Simulation summary

| crystal | space group | lab value | functional | remark | ε(0) |
|---|---|---|---|---|---|
| germanium(IV) nitride (Ge3N4) | I-43d | Ge3N4 (phase not stated): static permittivity = 6.5 (film) | DFT (PBE) | - | 12 |
| wurtzite GaP | P63mc | GaP (zincblende, F-43m): static permittivity = 11.1 (300 K) | DFT (PBE) | doubtful | 13 |
| YSc2InN4 | C2/m | - | DFT (PBEsol) | doubtful | 49 |
| ZnSnTe2 | R3m | - | PBE+D3(BJ) | doubtful | 18 |
| Cs2LiGaH5F | Cm | - | DFT (PBEsol) | - | 9 |
| wurtzite AlP | P63mc | AlP (F-43m): static permittivity = 9.8 (compilation) | DFT (PBE) | - | 11 |
| MgCd5S6 | P31m | - | DFT (PBEsol) | - | 9 |
| BiNa2SbO4 | C2 | - | DFT (PBE) | doubtful | 19 |
| Al3BP4 | P-43m | - | DFT (PBE) | - | 11 |
| cubic barium tin oxide | Pm-3m | static permittivity = 18 (cubic perovskite) | DFT-LDA | doubtful | 19 |
| ilmenite-type lithium tantalate | - | LiTaO3 (R3c): static permittivity = 43 (298 K) | DFT (PBEsol) | - | 20 |
| ordered Li2Se0.75S0.25 | Pm-3m | - | DFT (PBE) | - | 8 |
| ordered Al1.5In0.5O3 | R3 | - | DFT (PBE) | - | 12 |
| chalcopyrite GaP0.5As0.5 | - | - | r2SCAN+D3(BJ)-ATM | - | 12 |
| Ti2ZrHfO8 | I-4 | - | DFT (PBE) | - | 30 |
| YScTaNbO8 | P2 | - | DFT (PBEsol) | - | 29 |